Task: estimate the DFT-PBEsol result for MgCd2Te3 (Cc) (+1% uniaxial strain along [010], other dimensions held).
Answer: theoretical smallest direct gap 1.180 eV

Task: estimate the WC result for F$_{8}$TlV (Amm2) (uniaxial strain ∥ [001]: +2%).
Answer: theoretical smallest direct gap 1.882 eV

Task: estimate the PBE0+SOC result for cesium uranate (Cs$_{2}$UO$_{4}$) (I4/mmm) (+2.25% equibiaxial strain in (001), other strain components zero).
Answer: theoretical smallest direct gap 4.223 eV

Q: What does DFT-HSE06 give for Br$_{2}$Pb$_{2}$S (R-3m)?
A: The theoretical smallest direct gap is 2.104 eV.

Task: estimate the vdW-DF-C09 result for SnH3Br (Pmn21).
Answer: theoretical smallest direct gap 3.580 eV

Task: estimate the r2SCAN+rVV10 result for SbSe$_{2}$ (C2/m) (biaxial ε$_{∥}$ = -1%, (001) plane).
Answer: theoretical smallest direct gap 1.080 eV

Task: estimate the r2SCAN+rVV10 result for h-BN (P63/mmc) (-4.5% biaxial strain in the (0001) plane).
Answer: theoretical smallest direct gap 4.526 eV
In the lab, BN (hexagonal (h-BN), P63/mmc) shows a smallest direct gap of 6.4 eV (film, 300 K, photocurrent spectroscopy).

Q: What does DFT-HSE06 give for AlBiO$_{3}$ (C2/m) (biaxial ε$_{∥}$ = +2%, (001) plane)?
A: The theoretical smallest direct gap is 4.199 eV and the median energy of the optical transitions is 7.822 eV.

Q: What does DFT-r2SCAN give for Bi$_{6}$O$_{8}$S (R-3)?
A: The theoretical smallest direct gap is 2.638 eV.

Task: estimate the DFT-HSE06 result for Ag$_{6}$O$_{6}$Se (R-3) (biaxial ε$_{∥}$ = -2%, (11-20) plane).
Answer: theoretical smallest direct gap 1.394 eV, energy relative to the unstrained cell 2.951 meV/atom and mean in-plane stress, positive in tension -1.474 GPa

Q: What does r2SCAN+rVV10 give for montroydite (HgO) (Pnma)?
A: The theoretical smallest direct gap is 1.742 eV.

Q: What does DFT-HSE06 give for magnesium gallium selenide (MgGa$_{2}$Se$_{4}$) (R3m)?
A: The theoretical smallest direct gap is 0.584 eV.
Experiment gives MgGa2Se4 (defect chalcopyrite-like, tetragonal, I-4) a band gap of 2.96 eV (powder, 300 K, UV-Vis-NIR diffuse reflectance).